Simulation summary

Within DFT-PBEsol, monoclinic RuCo4Ni2 (No. 8) (biaxial ε∥ = +1.6%, (010) plane) is found to have a theoretical E_gap of 0.0 eV.
Within DFT-PBE, rhombohedral ordered Ge0.125Si0.875 (No. 160) (biaxial ε∥ = -2.25%, (0001) plane) is found to have an average electron effective mass of 0.28 m_0.
monoclinic ordered W0.25Mo0.75S0.75Te1.25 (No. 6) (under 4 GPa pressure) was studied in DFT (LDA), where its harmonic mean of the directional hole effective masses equals 1.937 m_0.
Within DFT-PBE, monoclinic ordered Al0.25Ga0.75N (No. 6) is found to have a lowest optical phonon frequency at Γ (imaginary shown as negative) of 137.6 cm⁻¹, a relative permittivity εr (electronic contribution, averaged over directions) of 5.552 and a directionally averaged long-wavelength refractive index of 2.356.
monoclinic ordered Cd0.5Zn0.5S0.125Te0.875 (No. 8) (biaxial ε∥ = -2%, (100) plane) was studied in MACE-MPA-0+D3(BJ) (machine-learned potential), where its V/N equals 30 A^3/atom.
In experiments on LiNbO3 (R3c), the volume is 10.63 Å³/atom (293 K, diffraction). Within SevenNet-0+D3(BJ) (machine-learned potential), ferroelectric LiNbO3 (R3c) is found to have a V/N of 11 A^3/atom.
Within DFT-PBEsol, cubic Mn2CoNi (No. 225) (under 6 GPa pressure) is found to have a V/N of 11 A^3/atom.
tetragonal ZrNb2H4 (No. 88) was studied in DFT-PBEsol, where its density of states within about 0.4 eV of the Fermi energy equals 0.444 states/eV per atom.